Simulation summary

[DFT-r2SCAN] AcOSe [Cmce]: volume = 23 Å³/atom
[r2SCAN+rVV10] AgSrSb [P4/nmm]: calculated band gap = 0.0 eV
[DFT-r2SCAN] AlCdLiF6 [P-31c]: formation energy = -3.3 eV/atom
[r2SCAN+rVV10] WTc2Si [Fm-3m], (211) surface: surface energy = 3.3 J/m2
[DFT-r2SCAN] YSrAsS [R3m], (10-17) facet: surface energy = 0.8 J/m2
[DFT-PBE] PdY [Pm-3m]: magnetic moment = 0.0 μB/atom
[DFT-r2SCAN] PdNiF4 [Cmmm]: density = 5.34 g/cm³, energy above competing phases = 15 meV/atom, cohesive energy = 3.86 eV/atom
[our DFT code (r2SCAN)] BAs doped to 10^19.34 cm⁻³ with beryllium and grown at 875 °C with the anion chemical potential a fraction 0 of the way from the anion-poor to the anion-rich limit (remark: an upper limit): log10 of the compensating charge per cm³ = 12
[VASP (LDA)] Zn PKA in GaSb (ε = −2.5%): barrier against return = 0.0998 eV, pair's relaxation volume = -14.5 Å³
[DFT-PBE] BiTh2N2 [I4/mmm]: volume = 24 Å³/atom [expt.: volume = 22.62 Å³/atom (diffraction)]
[DFT-r2SCAN] Co2LaGe2 [I4/mmm]: formation energy = -0.5 eV/atom
[DFT-r2SCAN] UIr2Si2 [P4/nmm]: density = 13.45 g/cm³, energy above competing phases = 16 meV/atom, cohesive energy = 6.77 eV/atom, states at Fermi level = 0.64 per eV per atom
[VASP (PBEsol, Makov-Payne)] fourfold vacancy beside Ge and La in Y2O3 at Δμ(O) = −3 eV: depth of the first electron = 2.11 eV, optical depth of the first electron = 3.75 eV
[our DFT code (LDA, rigid bands)] CH3/Si4/H with an electron density of 9×10¹² cm⁻² under 2% compressive strain: Stark shift of the gap = -14 meV, capacitance-equivalent thickness = 1.74 nm
[DFT-r2SCAN] Mo5SiSb2 [I4/mcm], (110) facet (remark: perhaps lowered by a distortion): surface energy = 1.2 J/m2
[DFT-HSE06] BiTlF8 [P-1]: calculated band gap = 3.7 eV
[DFT-HSE06] Al2H3F3 [R32]: calculated band gap = 5.5 eV
[DFT-r2SCAN] LiAlSi2O6 [C2/c]: electronic permittivity by r2SCAN = 2.76
[DFT-HSE06] LuCsO2 [P63/mmc]: calculated band gap = 4.0 eV
[r2SCAN+rVV10] Th2Ge2As [I4/mmm]: density = 9.01 g/cm³, energy above competing phases = 156 meV/atom, cohesive energy = 5.71 eV/atom, states at Fermi level = 0.44 per eV per atom
[HSE06+D3] SbOF3 [Cmc21]: calculated band gap = 4.6 eV
[G0W0 from r2SCAN] indium tellurate [P42/mnm]: calculated band gap by G0W0 = 3.00 eV
[DFT-r2SCAN] OsLa2SiAs [C2/m], (20-1) facet: surface energy = 0.8 J/m2
[r2SCAN+rVV10] Te2O3F2 [P-1]: magnetic moment = 0.0 μB/atom